Calculated properties

| compound | space group | method | calculated E_gap [eV] | lab value |
|---|---|---|---|---|
| Cd3SiO5 | R3m | HSE06 hybrid DFT | 3.13 | - |
| LiBa₂CuAs₂ | P6̄m2 | HSE06 hybrid DFT | 0.94 | - |
| Ag₃GaTe₂I₂ | P4̄m2 | HSE06 hybrid DFT | 1.01 | - |
| NaTlO | R3̄m | HSE06 hybrid DFT | 2.07 | - |
| KLaHf₂O₆ | R3 | r2SCAN meta-GGA | 4.51 | - |
| NaTa(BO3)2 | R-3c | HSE06 hybrid DFT | 5.72 | - |
| V₂O₅ (vanadium(V) oxide) | Pbcm | r2SCAN+rVV10 | 1.65 | V2O5 (Pmmn): optical gap = 2.31 eV (powder, diffuse reflectance) |
| RbMoO₃F | P2₁ | HSE06 hybrid DFT | 3.48 | - |
| Ca₂Hg | Pnma | r2SCAN meta-GGA | 0.00 | - |
| PbBiO₂I (lead bismuth oxyiodide) | Imma | HSE06 hybrid DFT | 2.46 | PbBiO2I (alloy, I4/mmm): band gap = 2.34 eV (optical absorption) |
| Pd2GaSi | Fm-3m | DFT (PBEsol) | 0.00 | - |
| InSiTe₃ | R3̄ | HSE06 hybrid DFT | 1.33 | - |